When GaSe (Fm-3m) is calculated with LDA, the cell volume per atom is 19 Å^3/atom. Measurements on GaSe (P63/mmc) find a volume of 24.24 Å³/atom (diffraction).